DFT results

| Formula | Symmetry | Case | Theory | Result | experiment |
|---|---|---|---|---|---|
| monoclinic PtSnS4 | C2/m | (001) in-plane biaxial strain of +1.5% | GLLB-SC | electron effective mass 0.44 m_e | - |
| orthorhombic NbSe2F | Amm2 | at 8 GPa | DFT-PBEsol | lattice constant a 3.996 Å; lattice constant b 9.694 Å; lattice constant c 9.578 Å; density 4.831 g/cm³; mean distance to the nearest neighbour 2.220 Å; shortest distance from Se to its first shell of neighbours 2.371 Å | - |
| orthorhombic CoFeB | Fmmm | (100) in-plane biaxial strain of +1.6% | DFT-PBEsol | volume 8.7 Å³/atom | - |
| monoclinic Pd4LaCaAs4 | C2/m | - | DFT-PBEsol | formation energy -0.85 eV/atom | - |
| Ba2ZrTiO6 | Amm2 | - | MACE-MPA-0 (machine-learned potential) | formation energy -3.30 eV/atom | - |
| tetragonal ordered Hf0.5Zr0.5O2 | P-4m2 | -0.5% [001] uniaxial strain | DFT (LDA) | volume 10.7 Å³/atom | - |
| rhombohedral GaBP2 | R3m | - | PBE+D3 | hole mass (harmonic mean over directions) 0.260 m_e; shear modulus (Hill average) 81.27 GPa; Young's modulus (Hill average) 194.4 GPa; elastic constant C11 207.0 GPa; elastic constant C12 49.23 GPa | - |
| InGaAl2N4 | P3m1 | - | MACE-MPA-0 (machine-learned potential) | volume 12.1 Å³/atom | - |
| orthorhombic Zr2PbCaO6 | Pmm2 | - | SevenNet-l3i5 (machine-learned potential) | volume 15.0 Å³/atom | - |
| orthorhombic Hf2CaSnO6 | Amm2 | constrained to the SnSrHf2O6 lattice | PBE0@PBE | theoretical band gap 5.08 eV | - |
| cubic ZrBaO3 | Pm-3m | - | MACE-MPA-0+D3(BJ) (machine-learned potential) | longitudinal speed of sound in a polycrystal 6.742 km/s; transverse speed of sound in a polycrystal 3.838 km/s; elastic Debye temperature 513.0 K | Debye temperature = 544 K (from elastic constants, ultrasonic pulse echo) |
| TiV2 | Fd-3m | +1.5% uniaxial strain along [111], other dimensions held | PET-OMat-S (machine-learned potential) | energy relative to the unstrained cell 1.298 meV/atom; uniaxial stress, positive in tension 1.766 GPa | - |